Calculated properties

PBEsol predicts that the (11-20) surface of MgMnMo2N4 in P-3m1 (5.7 Å film) has a surface energy of 2.9 J/m².
LDA predicts that monoclinic GeSi2N4 in Pm has a unit-cell edge length a of 7.689 angstrom, a unit cell dimension b of 2.947 angstrom, a unit-cell parameter c of 7.717 angstrom, a volumetric mass density of 4.040 g/cm³, a mean distance to the closest neighbouring atom of 1.738 angstrom and an angle β between the conventional lattice vectors a and c of 119.7 °.
PBEsol gives trigonal Al2InSb3 in P3m1 a unit-cell edge length a of 4.446 angstrom and a unit-cell parameter c of 10.87 angstrom.
HSE06 gives rhombohedral WSeTe in R3m a calculated E_gap of 1.3 eV.
revPBE predicts that orthorhombic GaInAsN in Pmc2_1 (remark: doubtful: it includes the strain energy of another functional's geometry) has an excess enthalpy over a mechanical mixture of Pmc21 InGaN2 and Pmc21 InGaAs2 of 107.7 meV/atom.
PBEsol gives CaHfCu7Hg3 in Pm a unit-cell edge length a of 4.949 angstrom, a unit cell dimension b of 4.088 angstrom, a unit-cell parameter c of 9.700 angstrom and an angle β between the conventional lattice vectors a and c of 95.33 °.
PBEsol predicts that chlorine on the oxygen site (4-fold site) in cubic Be4TeO7 in F-43m (1 in 28) (remark: doubtful) has a total spin magnetic moment of the cell of 0.370 Bohr magnetons and a maximum local spin moment of 0.024 Bohr magnetons.
PET-OMat-S (machine-learned potential) predicts that NbCo2Al in P4/mmm (remark: without LO-TO splitting) has a highest optical phonon frequency at Γ of 335 cm⁻¹.
revPBE predicts that monoclinic InSn2SbSe5 in Cm (remark: doubtful: it includes the strain energy of another functional's geometry) has an excess enthalpy over a mechanical mixture of Cm Sn2Sb2Se5 and Cm Sn2In2Se5 of 2.701 meV/atom.
PBEsol predicts that P substituting for Ge (next to 4 Sn) in Sn3Ge2Si in P3m1 (25% P) has an electronic density of states near the Fermi level (within about 0.4 eV) of 0.186 states/eV per atom.
PW91 gives the (11-20) surface of hexagonal PbGaIr2 in P-6m2 (7.9 Å film) a work function of 4.8 eV.
PBEsol gives the (100) surface of monoclinic TaTiSi4 in C2/m (6.8 Å film) a work function of 4.4 eV.
PBEsol gives vacancy-ordered double perovskite rubidium hexachloropalladate(IV) an electron effective mass m* of 0.68 m_0.
HSE06 predicts that the (0001) surface of β-Si3N4 in P63/m (5.8 Å film) has a calculated direct gap E_g,dir of 3.611 eV. As measured, bulk Si3N4 (γ, spinel, Fd-3m) has a band gap of 5.05 eV (direct).
PBEsol predicts that TaFe2 in Fd-3m has an electronic density of states near the Fermi level (within about 0.4 eV) of 1.235 states/eV per atom, a spin polarization near E_F of -12.53 % and a maximum local spin moment of 1.344 Bohr magnetons.
r²SCAN+D4 gives rhombohedral CaAsTe3 in R-3 a calculated direct gap E_g,dir of 1.283 eV.
HSE06@PBE predicts that the (11-20) surface of wurtzite aluminium nitride in P6_3mc (9.4 Å film) has a calculated E_gap of 4.2 eV. In the lab, bulk AlN (wurtzite, P63mc) shows a band gap of 6.2 eV (298 K).
PBE+D3(BJ) predicts that a two-dimensional (2D) nanosheet of rhombohedral dibismuth tritelluride in R-3m (3 layers) has an electron affinity of 4.5 eV. In experiments on Bi2Te3 (R-3m), the electron affinity is 5.2 eV.
r²SCAN gives tetragonal chromium disilicide in I4/mmm (remark: doubtful: it includes the strain energy of another functional's geometry) a ΔH_f of -0.3 eV/atom. Measurements on CrSi2 (P6222) find a formation enthalpy of -0.334 eV/atom (298 K).
PBEsol predicts that monoclinic ordered Sn0.1Si0.9 in Cm has an atomic volume of 21 Å³ per atom.
PBEsol predicts that a neutral vacant nitrogen site in orthorhombic Ge2N2O in Cmc2_1 (30-atom cell, from the pure elements) (remark: doubtful) has a formation energy of 2.8 eV.
r²SCAN predicts that monoclinic yttrium orthotantalate in P2_1 has a calculated E_gap of 3.6 eV. Experiment gives YTaO4 (phase not stated) an optical gap of 5.1 eV (undoped, absorption and luminescence spectra).
HSE06 gives a two-dimensional (2D) nanosheet of orthorhombic ordered W0.5Mo0.5Se2 in Pmmn (1 layer) a calculated E_gap of 2.1 eV. When W0.5Mo0.5Se2 (monolayer, P63/mmc) is measured, the optical gap is 1.65 eV (monolayer, 12 K, photoluminescence).
AM05 predicts that oxygen on the nitrogen site (next to 3 Hf and 3 Zr) in trigonal Zr2HfCN2 in P3m1 (1 in 8) (remark: doubtful: it includes the strain energy of another functional's geometry) has a substitution energy of -1.2 eV.